DFT results

CuI [P-3m1], sheet, 3 layers by HISS+SOC → theoretical minimum vertical band gap 3.260 eV, hole effective mass m$_h$* harmonically averaged over directions 0.383 m0; vs experiment: bulk CuI (zincblende, F-43m): band gap = 3.1 eV
MgAs$_2$, (001) film, thickness ≈ 8 Å by HSE06 → theoretical minimum vertical band gap 1.738 eV
YBO$_2$Se [No. 36], (100) slab, 8.4-Å-thick slab by LDA → theoretical minimum vertical band gap 2.510 eV
CdSrBaAs$_2$ [No. 36], (100) slab, 9.0-Å-thick slab by r2SCAN → theoretical minimum vertical band gap 0.905 eV
titanium disulphide [No. 12], sheet, 3-layer by r2SCAN → theoretical minimum vertical band gap 0.603 eV
BiSrSe$_2$F [No. 129] by HISS → theoretical minimum vertical band gap 1.132 eV, hole effective mass m$_h$* harmonically averaged over directions 0.153 m0
SnAg$_2$S$_2$Se [No. 36], (100) slab, 12.2-Å-thick slab by HISS+SOC → theoretical minimum vertical band gap 2.274 eV
Ga$_5$NAs$_4$ [No. 44], (100) slab, 5.8-Å-thick slab by HISS → theoretical minimum vertical band gap 1.571 eV
FeAsSe [P21/c] by EV93 → theoretical minimum vertical band gap 0.643 eV; vs experiment: band gap = 0.6 eV (arsenopyrite type, ceramic, thermal gap, from data at 600-900 K, resistivity versus temperature)
wolframite-type scandium orthoniobate, (110) slab, 11.0-Å-thick slab by HSE12s → theoretical minimum vertical band gap 4.634 eV; vs experiment: ScNbO4 (P2/c): optical gap = 4.8 eV (from a fit with excitons, not a Tauc plot, at room temperature, by diffuse reflectance, on a powder)
ZrSe$_2$Cl$_2$ [No. 12] by TASK → theoretical minimum vertical band gap 1.847 eV
B$_7$N$_4$P$_3$ [No. 8], sheet, 1-layer-thick film by r2SCAN → theoretical minimum vertical band gap 1.389 eV
CuLi$_5$O$_4$ [No. 12] by HSE06 → theoretical minimum vertical band gap 3.172 eV
chalcopyrite AlGaAs$_2$ [No. 122], (110) slab, 18.0-Å-thick slab by mBEEF → theoretical minimum vertical band gap 1.762 eV
Zn$_4$HgS$_2$Te$_3$ [No. 8], (010) slab, 4.1-Å-thick slab by HSE06 → theoretical minimum vertical band gap 3.109 eV
AlGa$_3$BAs$_5$ [No. 8] by PBEsol+D3(BJ) → theoretical minimum vertical band gap 0.850 eV
In2AlAs3 [C2221], (110) surface, 5.6 Å film by HISS (remark: doubtful: the cells may differ in a second way, such as a distortion that only some of them made, so their differences needn't come from the stated change) → theoretical minimum vertical band gap 1.275 eV
ZnHgS$_2$, (110) film, approximately 8 Å thick, indexed in the ordered unit cell, with Te on the outermost S sites by PBEsol → theoretical minimum vertical band gap 1.408 eV
Na4GaI5 [C2/m], (110) surface, 8.6 Å film by HSE06 → theoretical minimum vertical band gap 3.848 eV
Zn$_4$HgSe$_2$Te$_3$ [No. 160] by HISS → theoretical minimum vertical band gap 0.920 eV
HgP$_2$ [No. 194] by HSE06 → theoretical minimum vertical band gap 0.330 eV
In$_2$Sb$_4$Te$_9$ [No. 8], sheet, 2-layer by HSE06+D3 → theoretical minimum vertical band gap 0.733 eV, hole effective mass m$_h$* harmonically averaged over directions 0.396 m0
BaLi$_2$GeO$_4$ [No. 121], (100) slab, 10.8-Å-thick slab by r²SCAN+D3(BJ)-ATM → theoretical minimum vertical band gap 3.602 eV
RbZnP [P63/mmc], (11-20) surface, 8.1 Å film by HSE06 → theoretical minimum vertical band gap 1.949 eV
TlYGeBr$_6$, (11-20) film, approximately 14 Å thick, indexed in the ordered unit cell, with Cl on the outermost Br sites by PBEsol → theoretical minimum vertical band gap 3.306 eV
In5GaTeSe5 [Cm] by HSE06+D3 → theoretical minimum vertical band gap 1.167 eV
ZnAu$_2$At$_4$ [No. 121], (101) slab, 17.1-Å-thick slab by HSEsol → theoretical minimum vertical band gap 1.487 eV
Al$_3$GaP$_2$Sb$_2$ [No. 8], (010) slab, 6.2-Å-thick slab by TM → theoretical minimum vertical band gap 0.357 eV
GaKSe$_2$ [No. 15], (001) slab, 21.4-Å-thick slab by HISS → theoretical minimum vertical band gap 3.778 eV
rubidium metavanadate [No. 57], (010) slab, 17.0-Å-thick slab by HSE06 → theoretical minimum vertical band gap 4.442 eV; vs experiment: bulk RbVO3 (Pbcm): band gap = 3.1 eV (powder, 295 K, diffuse reflectance)
SnTi$_2$O$_6$ [No. 162], (10$\bar{1}$0) slab, 13.0-Å-thick slab by optPBE-vdW → theoretical minimum vertical band gap 2.003 eV
Ba3ZnN2O [P4/mmm] by HSE06 → theoretical minimum vertical band gap 1.314 eV